* Nb6V5Ni (Immm): LDA density of states within about 0.4 eV of the Fermi level 1.280 states/eV per atom
* FePd8Cu2 (C2/m), biaxial ε∥ = -2%, (001) plane: MACE-MPA-0 (machine-learned potential) volume 14.3 Å³ per atom
* Na3BrI2 (Imm2), using the Ag3BrI2 cell parameters: HSE06 calculated band gap 5.10 eV
* SbSe2 (P63/mmc): LDA (remark: doubtful: it includes the strain energy of another functional's geometry) formation energy -0.01 eV per atom
* CsRbAg2SSe (Amm2): PBEsol volume 35.9 Å³ per atom
* Nb5WC3N3 (P3m1), -1.5% biaxial strain in the (10-10) plane: r²SCAN volume 10.8 Å³ per atom
* PdPtFe6 (P-6m2): TM calculated band gap 0.00 eV
* Fe3PdPtNi7 (Pmmm): AM05 density of states within about 0.4 eV of the Fermi level 0.977 states/eV per atom, spin polarisation near the Fermi level -60.60 %, largest spin moment on one atom 2.990 μB
* VSe (P63/mmc), +0.8% uniaxial strain along [1-100]: TM (remark: not the ground state) net magnetic moment 1.38 μB per atom
* Hf2Fe2In (P4/mbm), using the Ti2Fe2In cell parameters: PBEsol+DMFT largest lasting moment of a d shell in the paramagnet 0.596 μB, largest instantaneous moment of a d shell 1.771 μB, mass enhancement of the quasiparticles 1.655
* TiTa2Mo (Fm-3m): PBEsol density of states within about 0.2 eV of the Fermi level 1.437 states/eV per atom, mean Fermi velocity 4.614 10⁵ m/s, shear modulus (Hill average) 62.46 GPa, Young's modulus (Hill average) 169.8 GPa, energy relative to the Immm structure 19.85 meV/atom, Poisson's ratio (Hill average) 0.359
* BaCa5O6 (C2/m): HSE06 density 3.971 g/cm³, mean distance to the nearest neighbour 2.365 Å, lattice constant a 6.063 Å, lattice constant b 10.51 Å, lattice constant c 6.040 Å, β of the conventional cell 109.6 °
* TiVIr6 (P-6m2), external pressure of 5 GPa: HSEsol density of states within about 0.2 eV of the Fermi level 0.325 states/eV per atom
* BaVCl6 (R-3): PBEsol density 3.551 g/cm³, mean distance to the nearest neighbour 2.409 Å, lattice constant a 8.999 Å, lattice constant c 8.019 Å, mean distance from the Cl site to its first shell of neighbours 2.290 Å
* Zr2AgNi3In2 (P-4m2), +1.5% uniaxial strain along [001]: PET-OMat-S (machine-learned potential) volume 16.7 Å³ per atom
* Hf2FeAl (P4/mmm): PET-OMat-S (machine-learned potential) bulk modulus 128 GPa
* CdSbO2F (P2_1/m): MS-B86bl (remark: doubtful) mean electron effective mass 0.82 electron masses
* YZnPb (P6_3/mmc), biaxial ε∥ = -2.25%, (11-20) plane: HSE06 calculated band gap 0.00 eV
* Ba3SSe2 (Immm), sheared by +3% between the [001] and [100] axes: GLLB-SC calculated band gap 4.07 eV
* FeIr4Cd3 (P4/mmm): r²SCAN-L density of states within about 0.2 eV of the Fermi level 0.725 states/eV per atom, spin polarisation near the Fermi level 4.89 %, largest spin moment on one atom 3.221 μB
* CdSnGe2P3As (P1): r²SCAN+rVV10 reflectance at 589 nm 40.31 %, refractive index at 589 nm 3.909, extinction coefficient at 589 nm 1.449, refractive index at 193 nm 1.238, extinction coefficient at 193 nm 2.475
* ordered Ba0.25Ca0.75O (Cmmm): HSE06 bulk modulus 99 GPa
* Cr3W6Mo2 (C2/m): rVV10 (remark: doubtful: it includes the strain energy of another functional's geometry) formation energy 0.11 eV per atom
* ZrP (P63/mmc): PET-OMat-S (machine-learned potential) lowest optical phonon at the zone centre (negative if imaginary) 150.2 cm⁻¹
* Y2Mn3NiSi4 (P-4m2): LDA (remark: doubtful: it includes the strain energy of another functional's geometry) formation energy -0.70 eV per atom
* CoNi2Zn (P4mm): PBEsol volume 10.9 Å³ per atom
* MnTe2 (P-3m1): r²SCAN+rVV10 density of states within about 0.2 eV of the Fermi level 0.401 states/eV per atom, mean Fermi velocity 6.191 10⁵ m/s, spin polarisation near the Fermi level 65.83 %, largest spin moment on one atom 3.679 μB, energy relative to the R-3m structure -6.04 meV/atom [experimental value: MnTe2 (Pa-3): ordered moment = 4.28 μB (for Mn, 4 K, neutron diffraction)]
* V3S (I-42m): TM (remark: doubtful: it includes the strain energy of another functional's geometry) formation energy -0.64 eV per atom
* Pb4CdS5 (Immm): LDA (remark: doubtful: it includes the strain energy of another functional's geometry) formation energy -0.73 eV per atom
* ScTaCoSi2 (C2/m), biaxial ε∥ = +2%, (010) plane: PBEsol calculated band gap 0.00 eV
* monoclinic CaGe2O5, external pressure of 8 GPa: r²SCAN longest distance from Ca to its first shell of neighbours 2.495 Å, change in volume -5.158 %
* SrLiP (P6_3/mmc): WC shear modulus (Hill average) 40.17 GPa, Young's modulus (Hill average) 94.36 GPa, elastic constant C11 110.6 GPa, elastic constant C12 21.19 GPa, elastic constant C13 25.55 GPa